Simulation summary

Na [Im-3m]; DFT-r2SCAN; effective isotropic shear modulus μ 2.91 GPa; E (polycrystalline average) 7.77 GPa; isotropic Poisson's ratio 0.332; stiffness matrix element C11 8.8 GPa; stiffness matrix element C12 7.2 GPa; stiffness matrix element C13 7.2 GPa [experiment: shear modulus 2.53 GPa (bcc, 298 K), Young's modulus 6.8 GPa (bcc, 298 K), Poisson's ratio 0.315 (bcc, 90 K), C11 7.69 GPa (single crystal, 300 K), C12 6.3 GPa]
strontiofluorite (SrF2); DFT-PBE; formation enthalpy -3.93 eV/atom [experiment: formation enthalpy -1215 kJ/mol (298 K)]
YbAs [Fm-3m]; HSE06+D3; cell volume per atom 22.9 Å³/atom [experiment: volume 23.12 Å³/atom (diffraction)]
hexagonal Laves phase ScOs2; PET-MAD (a learned potential that was trained on r2SCAN), at its own relaxed structure and not DFT's; cell volume per atom 16.5 Å³/atom
NaYbP2S6 [P-1]; PBE+D3; a 6.794 Å; cell length b 7.019 Å; lattice parameter c 9.006 Å; lattice angle α 87.91 deg; crystallographic angle β 87.19 deg; unit cell angle ∠(a, b) 89.08 deg
wolframite-type MgWO4 [P2/c]; optB88-vdW; effective isotropic shear modulus μ 65.3 GPa; E (polycrystalline average) 170 GPa; isotropic Poisson's ratio 0.301; stiffness matrix element C11 218 GPa; stiffness matrix element C12 98.4 GPa; stiffness matrix element C13 98.4 GPa
indium telluride (In2Te3) [Imm2]; optB86b-vdW; a 4.392 Å; cell length b 13.183 Å; lattice parameter c 6.219 Å
Na2Ti2As2O [I4/mmm]; r2SCAN+rVV10 (remark: in its own antiferromagnetic order); magnetic moment per atom 0.00 μ_B/atom
wulfenite (PbMoO4); PBE+U; calculated min. direct gap 2.96 eV
CoSb2O6 [P42/mnm]; DFT-r2SCAN; formation enthalpy -1.52 eV/atom
antifluorite Be2C; PBE+D3; a 4.274 Å [experiment: a = 4.34 Å (CaF2 type)]
AuBe5-type ZrNi5; LAK; cell volume per atom 13.0 Å³/atom
BSb [F-43m], on the r2SCAN structure; G0W0@PBE; calculated min. direct gap 3.18 eV
cubic Laves phase LaRu2; DFT-PBEsol; formation enthalpy -0.06 eV/atom
zabuyelite (Li2CO3) [C2/c], on the r2SCAN+rVV10 structure; DFT-r2SCAN (remark: of the electrons alone, at long wavelengths); real part of the refractive index 1.53; Δn 0.140 [experiment: refractive index 1.43 (monoclinic, at 589 nm, lower of two listed values)]
Li2In2SiSe6 [Cc], on the r2SCAN+rVV10 structure; LC-ωPBE; calculated Eg 7.11 eV [experiment: band gap 2.54 eV (powder)]